DFT results

| crystal | space group | case | functional | remark | result | measured |
|---|---|---|---|---|---|---|
| Ti<sub>5</sub>VNiPd | #25 | +4.5% biaxial strain in the (100) plane | DFT-HSE06 | - | density of electronic states g(E) within roughly 0.2 eV on either side of the Fermi level 0.576 states/eV per atom; E<sub>strained</sub> − E<sub>unstrained</sub> 41.63 meV/atom; half-trace of the in-plane stress tensor (compression negative) 9.327 GPa | - |
| PbWF<sub>6</sub> | #149 | - | r2SCAN+SOC | - | theoretical band gap 0.00 eV | - |
| Ru<sub>2</sub>CuAl | #47 | - | MACE-MPA-0 (machine-learned potential) | without LO-TO splitting | highest-frequency Γ mode without LO–TO splitting 290 cm-1 | - |
| anticotunnite Li<sub>2</sub>O | - | +1.2% biaxial strain in the (001) plane | rigid-ion Morse (force field) | - | cell volume per atom 7.9 Å^3/atom | unstrained Li2O (Fm-3m): volume 8.22 Å³/atom (diffraction) |
| In<sub>2</sub>CoNiSb<sub>2</sub> | #160 | +0.5% biaxial strain in the (10-10) plane | DFT-r2SCAN | - | minimum optical phonon frequency ω<sub>min</sub> at the Γ point (imaginary modes negative) 76.34 cm-1 | - |
| LaAl<sub>3</sub> | #59 | - | DFT-HSE06 | - | cell volume per atom 22.1 Å^3/atom | - |
| Sr2SnO4 | Cmce | at 2.5 GPa | DFT-HSE06 | - | lattice constant a 5.672 angstrom; cell length b 12.41 angstrom; unit cell dimension c 5.777 angstrom; density ρ 5.847 g/cm³; mean nearest-neighbor separation 2.138 angstrom; d<sub>min</sub>(O–first shell) 2.036 angstrom | - |
| HfZr2TiN4 | Cmmm | - | mTASK | - | density of electronic states g(E) within roughly 0.2 eV on either side of the Fermi level 0.363 states/eV per atom | - |
| Hf<sub>3</sub>Pd<sub>2</sub>Zn | #99 | - | DFT-PBEsol | - | minimum optical phonon frequency ω<sub>min</sub> at the Γ point (imaginary modes negative) 67.35 cm-1 | - |
| Bi<sub>2</sub>S<sub>3</sub> | #167 | +1.6% uniaxial strain along [0001] | DFT-r2SCAN | without LO-TO splitting | highest-frequency Γ mode without LO–TO splitting 287 cm-1 | - |
| Ca3Cu2Zn2P4 | P-3m1 | -1.5% uniaxial strain along [0001] | DFT-PBEsol | - | E<sub>strained</sub> − E<sub>unstrained</sub> 1.199 meV/atom; σ (uniaxial, tension positive) -1.362 GPa | - |
| Sc4Al3GaO12 | P-1 | - | r2SCAN+rVV10 | - | cell volume per atom 9.4 Å^3/atom | - |
| TaAsO5 | P4/n | - | DFT-PBEsol | doubtful: two programs disagree under PBEsol | birefringence (n<sub>e</sub> − n<sub>o</sub>) 0.051 | - |
| marcasite-type RuSb<sub>2</sub> | - | - | TM | - | cell volume per atom 20.9 Å^3/atom | volume 21.05 Å³/atom (diffraction) |
| orthorhombic BaSi<sub>2</sub> | - | +1.5% uniaxial strain along [001] | DFT-PBEsol | - | theoretical band gap 0.64 eV | unstrained BaSi2 (orthorhombic BaSi2 type, Pnma): band gap 1.3 eV (300 K, indirect) |
| zinc-blende GaAs | F-43m | +2.25% shear strain between [110] and [001] | Tersoff (force field) | without LO-TO splitting | highest-frequency Γ mode without LO–TO splitting 350 cm-1 | unstrained GaAs (F-43m): highest zone-centre phonon 267.5 cm⁻¹ (zone-centre TO phonon) |
| Y<sub>2</sub>Cu<sub>2</sub>Te | #187 | - | WC | - | theoretical band gap 0.00 eV | - |
| Ba2CdO3 | Immm | - | DFT-r2SCAN | - | cell volume per atom 18.8 Å^3/atom | - |
| K2BiIO6 | Fm-3m | - | PBE0 | - | theoretical band gap 3.23 eV | - |
| TiCu<sub>3</sub>Ga<sub>4</sub> | #123 | - | DFT-PBEsol | - | minimum optical phonon frequency ω<sub>min</sub> at the Γ point (imaginary modes negative) 65.89 cm-1 | - |
| Na2MnSnCl6 | R3 | - | DFT-r2SCAN | - | theoretical band gap 2.84 eV | - |
| CdBe<sub>7</sub>S<sub>5</sub>Se<sub>3</sub> | #156 | +1% biaxial strain in the (0001) plane | DD-r2SCANH | - | theoretical band gap 3.54 eV | - |
| Rb<sub>2</sub>TeCl<sub>4</sub>I<sub>2</sub> | #87 | - | LAK | - | m<sub>e</sub>* 0.61 m_e | - |
| TaNbRh<sub>4</sub>Al<sub>6</sub> | #139 | - | r2SCAN+rVV10 | - | E<sub>f</sub> -0.86 eV/atom | - |